First-principles data

When Ag2Au5V in #139 is calculated with r²SCAN+rVV10, the formation energy is -0.06 eV atom⁻¹. When Al2PtRh2IrMn2 in #82 is calculated with HSE (remark: doubtful: it includes the strain energy of another functional's geometry), the formation energy is -0.99 eV atom⁻¹. We ran GGA-PBEsol on Ru4MoHf5 in #123 and found that its formation energy is -0.61 eV atom⁻¹. When Cr5Ta in #65 is calculated with PET-OMat-S (machine-learned potential), the formation energy is 0.06 eV atom⁻¹. When Al2AgLiSe4 in #121 is calculated with HSE, the formation energy is -0.99 eV atom⁻¹. We ran LDA on Sn4Hg2Se5Te in #156 (remark: doubtful: it includes the strain energy of another functional's geometry) and found that its formation energy is -0.30 eV atom⁻¹. When HfNi7 in P-6m2 is calculated with HSE (remark: doubtful: the cell isn't fully relaxed), the formation energy is -0.14 eV atom⁻¹. When Bi3O4I in P4/mmm is calculated with GGA-PBEsol, the formation energy is -1.26 eV atom⁻¹. We ran TM on BiBaPS4 in #12 (remark: doubtful: it includes the strain energy of another functional's geometry) and found that its formation energy is -0.88 eV atom⁻¹. When HgCu2SiSSe3 in #8 is calculated with PET-OMat-S (machine-learned potential), the formation energy is -0.31 eV atom⁻¹. We ran LDA on Sn2ZrS6 in #148 (remark: doubtful: it includes the strain energy of another functional's geometry) and found that its formation energy is -0.95 eV atom⁻¹. We ran LDA on Ag12CuIn3 in P4/mmm (remark: doubtful: it includes the strain energy of another functional's geometry) and found that its formation energy is 0.00 eV atom⁻¹. When LaZnIn in P63mc is calculated with HSE (remark: doubtful: it includes the strain energy of another functional's geometry), the formation energy is -0.61 eV atom⁻¹. We ran MACE-MPA-0 (machine-learned potential) on Fe3Mn13 in #38 and found that its formation energy is 0.00 eV atom⁻¹. We ran PET-OMat-S (machine-learned potential) on Hf2TiNiSi4 in Pmm2 and found that its formation energy is -0.44 eV atom⁻¹. We ran r²SCAN on NpAl3 in Pm-3m and found that its formation energy is -0.32 eV atom⁻¹. When V2Nb2Ti3 in #12 is calculated with MACE-MPA-0 (machine-learned potential), the formation energy is 0.04 eV atom⁻¹. We ran LDA on AlPSnS in #156 and found that its formation energy is -0.43 eV atom⁻¹. When C22F14 in #12 is calculated with r²SCAN+rVV10, the formation energy is -0.62 eV atom⁻¹. We ran SCAN on Mg2AsSb3 in Cmc21 (remark: doubtful: it includes the strain energy of another functional's geometry) and found that its formation energy is -0.05 eV atom⁻¹. We ran r²SCAN on Fe2CaC2 in #139 and found that its formation energy is 0.00 eV atom⁻¹. We ran LDA on HgCs in #221 (remark: doubtful: it includes the strain energy of another functional's geometry) and found that its formation energy is -0.14 eV atom⁻¹. We ran SCAN on MoNb2Te6 in #12 (remark: doubtful: it includes the strain energy of another functional's geometry) and found that its formation energy is -0.39 eV atom⁻¹. When Sn6AuCu3 in #166 is calculated with GGA-PBEsol, the formation energy is -0.06 eV atom⁻¹. When cubic TaKO3 (initialized in Pm-3m symmetry) is calculated with RPA@r²SCAN, the formation energy is -2.88 eV atom⁻¹. Experiment gives it a formation enthalpy of -1408 kJ/mol (perovskite, powder, calorimetry). When CuNa4Br5 in #160 is calculated with r²SCAN, the formation energy is -1.50 eV atom⁻¹. When GaCo4Fe in #12 is calculated with r²SCAN (remark: doubtful: it includes the strain energy of another functional's geometry), the formation energy is -0.12 eV atom⁻¹. We ran GGA-PBEsol on InZr2N MAX phase and found that its formation energy is -1.24 eV atom⁻¹. When ordered Ga0.5In0.5S in #166 is calculated with r²SCAN, the formation energy is -0.51 eV atom⁻¹. We ran AM05 on Mn6Ge2P in #189 (ferromagnetic order) (remark: doubtful: it includes the strain energy of another functional's geometry) and found that its formation energy is -0.30 eV atom⁻¹. We ran HSE on CO2 in #9 (remark: doubtful: it includes the strain energy of another functional's geometry) and found that its formation energy is -0.88 eV atom⁻¹. When ordered Bi2Te1.5S1.5 in #8 is calculated with HSE06+D3(BJ) (remark: doubtful: it includes the strain energy of another functional's geometry), the formation energy is -0.29 eV atom⁻¹.